DFT results

Task: estimate the vdW-DF2 result for orthorhombic Mg3STe2 (Imm2, orthorhombic).
Answer: shear modulus (Hill average) 16.25 GPa, Young's modulus (Hill average) 42.58 GPa, Poisson's ratio (Hill average) 0.311, longitudinal speed of sound in a polycrystal 4.301 km/s and transverse speed of sound in a polycrystal 2.254 km/s

Task: estimate the GGA-PBEsol result for monoclinic Fe-Mn-Ni compound Fe3Mn2Ni (C2/m, monoclinic) (at p = 9 GPa).
Answer: lattice constant a 11.67 Å, lattice constant b 2.419 Å, lattice constant c 4.200 Å, density 9.480 g/cm³, mean distance to the nearest neighbour 2.346 Å and mean distance from the Mn site to its 12 nearest neighbours 2.396 Å

Q: What does GGA-PBEsol give for Co3BSn (Pm-3m) (remark: without LO-TO splitting)?
A: The highest zone-center phonon is 690 cm-1.

Task: estimate the MACE-MPA-0 (machine-learned potential) result for tetragonal Co-Ni-Al compound CoNiAl2 (P4/mmm, tetragonal).
Answer: volume 11.8 Å³/atom

Q: What does MACE-MPA-0 (machine-learned potential) give for rhombohedral scandium indium telluride (Sc2InTe) (R-3m, rhombohedral)?
A: The bulk modulus is 57 GPa.

Task: estimate the r²SCAN result for PbZn3SSe3 (Pmm2) (+1.5% uniaxial strain along [010]).
Answer: electron effective mass 0.28 m_e

Q: What does LDA give for tetragonal Rh-Ag-Pd compound RhAg3Pd2 (P4/mmm, tetragonal)?
A: The magnetic moment is 0.10 μB/atom.

Task: estimate the optB88-vdW result for CoCl2 (P-3m1).
Answer: volume 20.4 Å³/atom
Experiment gives CoCl2 (R-3m) a volume of 21.09 Å³/atom (diffraction).